Compound & Space group & System & Theory & Result & experiment \\
\hline
intermetallic Pt3Ag & I4/mmm & - & PET-OMAD-S (machine-learned potential) & volume per atom 15.3 Å³/atom & Pt3Ag (Pm-3m): volume = 14.83 Å³/atom (diffraction) \\
chlorargyrite (silver chloride) & - & ε_[111] = -1.6%, uniaxial & PET-OMAD-S (machine-learned potential) & volume per atom 20.2 Å³/atom & unstrained AgCl (Fm-3m): volume = 21.33 Å³/atom (diffraction) \\
gallium aluminum oxide Ga2Al3O8 & C2/m & (010)-plane biaxial strain: +1% & GGA-PBEsol & volume per atom 9.9 Å³/atom & - \\
strontium beryllium nitride Sr2BeN2 & I4/mmm & - & LDA & lowest zone-centre optic mode frequency (negative when imaginary) 109.0 cm⁻¹ & - \\
M-fergusonite lutetium niobate & - & - & optPBE-vdW & ΔHf -3.40 eV per atom & - \\
cadmium lead sulfide CdPb2S3 & Immm & (001)-plane biaxial strain: +1.6% & DD-RSH-CAM & calculated electronic band gap 1.12 eV & - \\
MgZnSSe & P4/mmm & - & GGA-PBEsol & mean density of states in a window of roughly ±0.2 eV centred on EF 0.126 states/eV per atom & - \\
calcium zinc oxide CaZnO2 & P-4m2 & - & HSE & calculated Eg (direct) 3.483 eV & - \\